DFT results

NiTiHfSi2 (space group I-4m2, tetragonal), (100) surface, 3.8 Å slab | HSE06 | electron affinity 3.16 eV
Sr2InReO6 (space group P21/c), (010) surface, 8.6 Å film | HSE06 | electron affinity 3.33 eV
Al2Si2O7, (010)-oriented slab, ca. 12 Å thick, in the ordered crystal's own setting | HLE17 | electron affinity 3.66 eV
NbTlOF4 (space group C2, monoclinic), (100) surface, 13.9 Å slab | HISS | electron affinity 3.91 eV
SnS (space group P212121), (001) surface, 19.4 Å film | WC | electron affinity 3.79 eV; vs lab value: SnS (Pnma): electron affinity = 3.65 eV (single crystal, 300 K, XPS and IPES)
Sn2Ge3SeTe4 (space group Imm2, orthorhombic), (100) surface, 8.4 Å slab | MS0 | electron affinity 4.11 eV
MoZnF6, ultrathin sheet | HSE06 | electron affinity 5.51 eV
PbSe (space group P63/mmc), (11-20) surface, 4.2 Å film | sX-LDA | electron affinity 3.73 eV; vs lab value: PbSe (Fm-3m): electron affinity = 4.2 eV
fluorite ceric oxide, (111) surface, 9.3 Å slab | mTASK | electron affinity 3.64 eV; vs lab value: CeO2 (Fm-3m): electron affinity = 4 eV (from conduction band minimum versus vacuum)
ZnPbSe2 (space group P6_3mc, hexagonal), ultrathin sheet, 1-layer | vdW-DF2 (remark: doubtful) | electron affinity 2.49 eV
rhombohedral indium(II) selenide, ultrathin sheet, 1-layer | r2SCAN+D3(BJ) | electron affinity 4.21 eV; vs lab value: InSe (layered, R3m): electron affinity = 4.45 eV (few layers)
SnMg2SiAs4 (space group I-4, tetragonal), (100) surface, 6.0 Å slab | HISS | electron affinity 3.75 eV